DFT results

Within DFT (r2SCAN), B1 zirconium(III) nitride is found to have a volume of 12.1 Å³/atom. Measurements on ZrN (Fm-3m) find a volume of 11.99 Å³/atom (diffraction). Au2SbCl (R3m) was studied in PBEsol+D4, where its volume equals 24.2 Å³/atom. Ni3CoSi8 (Pmmm) was studied in PET-OMAD-S (machine-learned potential), where its volume equals 12.8 Å³/atom. Within MACE-MPA-0 (machine-learned potential), rock-salt vanadium(IV) carbide (at 6 GPa) is found to have a volume of 8.8 Å³/atom. Measurements on VC (Fm-3m) at ambient pressure find a volume of 9.14 Å³/atom (diffraction). Within PET-OMat-S (machine-learned potential), SnCoFeMn (F-43m) is found to have a volume of 13.2 Å³/atom. Within PET-OMat-S (machine-learned potential), AlInN2 (P3m1) (+0.75% uniaxial strain along [1-100]) is found to have a volume of 13.3 Å³/atom. Mg2SnCdSe4 (P4/mmm) was studied in MACE-MPA-0 (machine-learned potential), where its volume equals 23.5 Å³/atom. PbTiBa2O6 (P4/mmm) (at 2.5 GPa) was studied in DFT (PBE), where its volume equals 14.4 Å³/atom.